DFT results

Compound  Space group  Case  Method  Remark  Result  experiment
CaGa₂S₃Se  P1, triclinic  -  SOGGA  -  effective mass of electrons 0.32 m_0  -
InGaO₃  R3c, rhombohedral  -  r2SCAN meta-GGA  -  volume 11.0 A^3/atom  InGaO3 (P63/mmc): volume = 11.42 Å³/atom (diffraction)
SnPbSi₆  P4̄2m, tetragonal  -  r2SCAN meta-GGA  -  ΔEf 0.21 eV per atom  -
CoSn2  I4/mcm  -3% uniaxial strain along [110]  MS2  -  theoretical band gap 0.00 eV  -
CrB-type vanadium monoboride  -  -  PET-OMAD-S (machine-learned potential)  without LO-TO splitting  maximum zone-center phonon frequency (no LO-TO splitting) 780 1/cm  -
In₂Ga₃As₄Sb  R3m, rhombohedral  -2% isotropic strain within the (0001) plane  DFT (PBEsol)  -  elastic strain energy 8.104 meV/atom; average in-plane normal stress (+ tensile, − compressive) -2.533 GPa  -
MgV₂S₆  C2/m, monoclinic  -  HSE06 hybrid DFT  -  theoretical band gap 1.50 eV  -
CaInLiS3  C2/m  -  PET-MAD-S 1.6 (machine-learned potential)  -  ΔEf -1.52 eV per atom  -
ordered BaI₀.₅Br₁.₅  P4̄m2, tetragonal  -  LAK  doubtful: it includes the strain energy of another functional's geometry  mixing energy relative to BaI₂ and BaBr₂ in the Fm3̄m structure 21.42 meV/atom  -
Co3Cu  P4/mmm  -  mBEEF  -  volume 11.1 A^3/atom  -
lutetium niobate  P4/nbm, tetragonal  -  r2SCAN+D3(BJ)-ATM  -  volume 11.6 A^3/atom  -
PoGa₂Te₄  I4/m, tetragonal  -  DFT (PBEsol)  -  ΔEf -0.23 eV per atom  -
BaFe₂O₆  P3̄1m, trigonal  -  WC  not the ground state  maximum site-projected spin moment 2.182 μ_B  -
BaSr₃Li₃AgAs₄  Cm, monoclinic  -  DFT (PBEsol)  doubtful  low-frequency dielectric constant 25.4  -
Cs2H2S  I4/mmm  -  DFT (PBEsol)  -  ΔEf -0.66 eV per atom  -
GaAl₃P₂As₂  Pmm2, orthorhombic  -  LAK  -  theoretical band gap 2.15 eV  -
ZrV₂C₂  R3̄m, rhombohedral  -  HSEsol  without LO-TO splitting  maximum zone-center phonon frequency (no LO-TO splitting) 656 1/cm  -
Ta₂Mo₂CN₃  Pm, monoclinic  -  DFT-LDA  doubtful: it includes the strain energy of another functional's geometry  ΔEf -1.01 eV per atom  -
HfGe  Pnma  -  HISS  -  theoretical band gap 0.00 eV  band gap = 0 eV (metallic, no gap)
Ca2AgSn  P4/mmm  -  HSE06 hybrid DFT  doubtful: it includes the strain energy of another functional's geometry  ΔEf -0.46 eV per atom  -
SrZn₂P  I4̄m2, tetragonal  -  r2SCAN+rVV10  doubtful: it includes the strain energy of another functional's geometry  ΔEf -0.49 eV per atom  -
indium niobate  I4₁/a, tetragonal  -  HSE06 hybrid DFT  -  theoretical band gap 3.82 eV  -
Li₂TeIBr₅  Cm, monoclinic  -  rVV10  -  ΔEf -1.14 eV per atom  -
MoFe₅  C2/m, monoclinic  -  DFT (PBEsol)  -  bulk modulus B0 225 GPa  -
Hf₅Ni  P4/mmm, tetragonal  -  HSE06 hybrid DFT  -  lowest optical phonon frequency at Γ (imaginary shown as negative) 51.32 1/cm  -
MgHg₄Se₂Te₃  I4̄m2, tetragonal  -  DFT (PBEsol)  -  lowest optical phonon frequency at Γ (imaginary shown as negative) 17.59 1/cm  -
LuAlCO  P6₃mc, hexagonal  -  r2SCAN meta-GGA  -  effective mass of electrons 0.44 m_0  -
CaAg2Se2  P-3m1  -  DFT (PBEsol)  -  hole effective mass mh* harmonically averaged over directions 0.197 m_0; G_VRH 24.24 GPa; aggregate Young's modulus Y (VRH) 64.20 GPa; stiffness matrix element C11 96.37 GPa; stiffness matrix element C12 48.04 GPa  -
Pb₃SeTe₂  C2/c, monoclinic  -  B3LYP  -  theoretical band gap 1.41 eV  -
Al₅PAs₃Sb  Imm2, orthorhombic  -  PET-OMAD-S (machine-learned potential)  -  G_VRH 34.43 GPa; aggregate Young's modulus Y (VRH) 88.06 GPa; isotropic Poisson ratio (VRH) 0.279; empirical-model Hv 5.199 GPa; longitudinal wave speed cL in a polycrystal 5.568 km/s; aggregate shear-wave velocity VS 3.083 km/s  -
ScHfAl₄  F4̄3m, cubic  -  PET-OMat-S (machine-learned potential)  without LO-TO splitting  maximum zone-center phonon frequency (no LO-TO splitting) 483 1/cm  -
dimanganese boride  I4/mcm, tetragonal  -  CHGNet 0.3.0 (machine-learned potential)  without LO-TO splitting  maximum zone-center phonon frequency (no LO-TO splitting) 461 1/cm  -